DFT results

1. cubic CuRhSc₂ (space group #225): DFT-r2SCAN V/N 16.8 Å3/atom
2. hexagonal CdSbTi₄ (space group #187): DFT-r2SCAN V/N 18.0 Å3/atom
3. rhombohedral Mg₂Pd₉Sc (space group #166): MACE-MPA-0 (machine-learned potential) V/N 17.5 Å3/atom
4. hexagonal AsC₂HgNb₄ (space group #187): BEEF-vdW V/N 15.3 Å3/atom
5. rhombohedral magnesium telluride (MgTe) (space group #160): PBE0-1/3 V/N 33.5 Å3/atom; vs observed: MgTe (P63mc): volume 33.00 Å³/atom (diffraction)
6. monoclinic gadolinium orthotantalate (GdTaO₄) (space group #13): DFT-PBEsol V/N 12.4 Å3/atom; vs observed: volume 12.61 Å³/atom (diffraction)
7. hexagonal CuPt₅ (space group #189): DFT-HSE06 V/N 14.8 Å3/atom
8. PtIr2NiGe4 (space group Pm): SOGGA11 V/N 15.8 Å3/atom